Computed values

compound & space group & method & volume [Å³/atom] & experiment \\
\hline
rhombohedral NbTaBa$_3$O$_8$ & R3m & GGA-PBE & 18.0 & - \\
orthorhombic GaIn$_2$AsSb$_2$ & Imm2 & r2SCAN meta-GGA & 30.7 & - \\
In3AlP4 & P3m1 & PET-OMat-S+D3(BJ) (machine-learned potential) & 24.1 & - \\
orthorhombic SnS & Pnma & GGA-PBEsol & 23.5 & volume 24.31 Å³/atom (diffraction) \\
monoclinic ordered Hf$_{0.5}$Zr$_{0.5}$SeTe & Pm & PBE+D3(BJ) & 26.5 & - \\
orthorhombic LiGe$_2$N$_3$ & Cmc2$_1$ & GGA-PBEsol & 11.1 & - \\
cubic Ru$_3$NiSi$_8$ & Pm$\bar{3}$m & GGA-PBE & 14.7 & - \\
W2Ta2SeSTe6 & Pm & MACE-MPA-0 (machine-learned potential) & 26.7 & - \\